DFT results

| Crystal | Space group | Functional | Result | experimental value |
|---|---|---|---|---|
| α-tantalum | - | LDA | stiffness matrix element C44 75.59 GPa; ν_H 0.354; polycrystalline longitudinal elastic wave velocity v_l 4.256 km/s; transverse elastic wave velocity in the polycrystal 2.021 km/s; Debye temperature Θ_D from the average sound velocity 261.5 K | C44 = 81.82 GPa (single crystal, 300 K), Poisson's ratio = 0.34 (polycrystal, 295 K), longitudinal speed of sound = 4.159 km/s (293 K), transverse speed of sound = 2.039 km/s (300 K, Hill average of single-crystal elastic constants), Debye temperature = 240 K (compiled low-temperature limit) |
| Fe2PtPd | Pmmm | EAM (force field) | bulk modulus B 187 GPa | - |